Simulation summary

Ho2NiAgSb2 (P-4m2) by GGA-PBEsol → crystal density 9.25 g cm⁻³, electronic density of states at the Fermi level N(E_F) 0.34 per eV per atom
LaTeBr(001) surface (Pmmn) by r2SCAN+D4 → ionisation energy 6.09 eV
anti-ThCr2Si2-type BiLa2O2(101) surface by r2SCAN+rVV10 → E_surf 0.93 J m⁻²
SnO:Na (N_Na = 10^17 cm⁻³, T_growth = 400 °C, anion share = 1) by r2SCAN → log10 of the hole concentration in cm⁻³ 19.35, log₁₀ solid solubility (cm⁻³) 19.53, μ − μ_sat -0.387 eV
AlFe2B2 MAB phase(010) surface by r²SCAN (remark: on (010), nearest to Fe) → activation barrier E_a for dissociative adsorption of H2(g) calculated with the r2SCAN functional 0.27 eV, r²SCAN transition state energy for dissociative chemisorption of H2 0.27 eV, H2 dissociated-state energy with the fragments next to each other (r2SCAN meta-GGA) -0.08 eV
rock-salt AgCl, ion: Ag, by: vacancy, directions: 1 by r2SCAN+rVV10 (on a learned potential's structures, which DFT didn't relax again where its forces were small, with any size correction from that potential's own relaxations) → Ag migration energy E_m (vacancy mechanism) 0.28 eV
wurtzite GaP (P6_3mc) by DD-r2SCANH with spin-orbit coupling → calculated band gap E_g 2.28 eV; vs lab value: GaP (P63mc): band gap = 2.19 eV (nanostructure, film, 10 K, photoluminescence excitation)
BN: monolayer hexagonal BN with 3 C added and 2 N removed, structure 4d976c by r²SCAN → E_rel (start = 0) -0.17 eV
IrNiBa3 (R3m) by r2SCAN+rVV10 → crystal density 5.68 g cm⁻³, cohesive energy E_c 3.95 eV per atom, electronic density of states at the Fermi level N(E_F) 0.32 per eV per atom
Cs2Ge2O3 (I2_13) by r²SCAN → crystal density 4.77 g cm⁻³, energy relative to competing phases 62 meV/atom, cohesive energy E_c 4.08 eV per atom
IrLaSi (P4/nmm) by r²SCAN → average volume per atom 22.1 Å3/atom; vs lab value: IrLaSi (P213): volume = 21.47 Å³/atom (diffraction)
Na2CO3(001) surface (C2/m) by r2SCAN+rVV10 → E_surf 0.50 J m⁻²
KYTiO4 (P-421m) by r2SCAN+rVV10 → ΔH_f -3.34 eV per atom
GaS (R3m), (0001) surface by HSE06, with the vacuum from r2SCAN+rVV10 → HSE06 ionization potential 5.94 eV, electron affinity χ of the lowest-energy surface calculated with HSE06 3.76 eV; vs lab value: GaS (P63/mmc): ionisation energy = 6.5 eV (ultraviolet photoemission in ultrahigh vacuum)
Sr3ScRhO6 (R-3c) by LDA → crystal density 5.96 g cm⁻³
D1a Ni4Mo(101) surface, spin-restricted by r2SCAN+rVV10 → E_surf 3.34 J m⁻²